First-principles data

trigonal ordered In0.25Ga0.75Se0.75S0.25 [P3m1], point defect Se(In)×, 32 atoms/cell by HSE06@PBE => calculated largest energy gap near the Fermi level 0.895 eV, calculated HOMO-LUMO energy gap ΔEHL 0.398 eV, total spin moment ms of the cell 0.989 μ_B, largest local magnetic moment (spin contribution) 0.265 μ_B
YSb (yttrium monoantimonide), (001)-oriented film, around 12 angstroms thick, outermost yttrium swapped out for lanthanum by GGA-PBEsol => average nearest-neighbor distance 3.060 Å, separation of the outermost nuclei along the surface normal 9.509 Å, substituent–host nearest-neighbor distance in the film 3.063 Å
(100) tetragonal SnSi2CGe2 surface [I-4m2], d_slab = 7.3 Å by GGA-PBE (remark: doubtful: it includes the strain energy of another functional's geometry) => surface energy γ 0.25 J m-2
orthorhombic titanium ruthenium oxide (TiRuO4) [Cmmm], (100) face, d_slab = 9.7 Å by GGA-PBEsol => DOS within ~0.2 eV of EF 0.789 states/eV per atom
(110) cubic aluminium nitride surface [F-43m], d_slab = 13.8 Å by HSE06@PBE => EA 2.46 eV [observed: AlN (phase not stated): electron affinity = 1.9 eV (clean surface, approximate)]
wurtzite indium(III) nitride, point defect Hg(In), 1/18 substitution by r²SCAN => substitution energy 3.79 eV
tetragonal beryllium zinc oxide (BeZnO2) [I-42d], (110) face, d_slab = 4.6 Å by GGA-PBE => ionisation energy 6.22 eV
RuIr2Si6 [P-3m1], neutral Si vacancy (next to 1 Ir, 3 Ru and 6 Si), 36-atom cell by r²SCAN => DOS within ~0.4 eV of EF 0.399 states/eV per atom
3C-carborundum [F-43m], point defect Sb(Si), 1/16 substitution by GGA-PBEsol (remark: doubtful) => substitution energy 3.82 eV
rhombohedral InGaNSb [R3m], point defect Ga(In)×, pure-element reservoirs, 28-atom supercell by MACE-MPA-0 (machine-learned potential) => defect formation energy 0.03 eV
(110) orthorhombic NaGe2N3 surface [Cmc21], d_slab = 10.1 Å by PET-OMat-S (machine-learned potential) => surface energy γ 1.06 J m-2
(100) rutile germanium oxide surface, d_slab = 8.9 Å by GGA-PBEsol => EA 6.18 eV
cubic Ag (elemental silver) [Fm-3m], (001) face, d_slab = 6.1 Å by GGA-PBEsol => electron work function 4.49 eV [observed: work function = 4.64 eV (fcc, single crystal, (001) face)]
trigonal In2GaPAs2 [P3m1] by GGA-PBEsol (remark: doubtful) => G_VRH 30.05 GPa, Hill Young's modulus EH 77.70 GPa, C11 105.2 GPa, C12 45.95 GPa, C13 34.60 GPa, C33 122.4 GPa
SnP [P-3m1], (11-20) surface, 4.2 Å film by BLYP (remark: doubtful: it includes the strain energy of another functional's geometry) => surface energy γ 0.29 J m-2
(001) orthorhombic molybdenum hemicarbide surface, d_slab = 5.2 Å by GGA-PBE => calculated energy gap 0.00 eV [observed: bulk Mo2C (Pbcn): band gap = 0 eV (a metal, no gap)]
orthorhombic manganese gallium silicide (Mn2GaSi) [Pmn21], (100) face, d_slab = 3.8 Å by DFT-LDA => DOS within ~0.2 eV of EF 0.856 states/eV per atom, spin polarization ratio near the Fermi energy -39.09 %, largest local magnetic moment (spin contribution) 2.830 μ_B
monoclinic MoSSe [Pm], 2D form, 2 monolayers by HSE06@PBE (remark: doubtful) => EA 3.93 eV
rhombohedral ordered Sn0.5Ge0.5Se0.5Te0.5 [R3m] by HSE03 => calculated min. direct gap 0.252 eV
orthorhombic ordered In0.5Ga0.5P0.75As0.25 [Pmm2], point defect In(As)×, pure-element reservoirs, 32-atom supercell by SevenNet-0 (machine-learned potential) => defect formation energy 1.53 eV
monoclinic iron gallium nitride (Fe2GaN) [P21] by GGA-PBE => DOS within ~0.2 eV of EF 0.571 states/eV per atom, spin polarization ratio near the Fermi energy -58.26 %, largest local magnetic moment (spin contribution) 1.741 μ_B
monoclinic TiTaGe2Si2 [C2] by GGA-PBE (remark: doubtful: it includes the strain energy of another functional's geometry) => formation enthalpy -0.38 eV atom⁻¹
monoclinic ordered Hf0.5Zr0.25Ti0.25Si2 [Pm], point defect Ti(Hf)× (site 2 of 2), 24 atoms/cell by DFT-LDA => mean outward NN displacement Δr around the defect -0.041 Å, largest displacement magnitude among host-lattice atoms 0.054 Å
TaP [Fdd2] by GGA-PBE => mean atomic volume 15.9 Å3/atom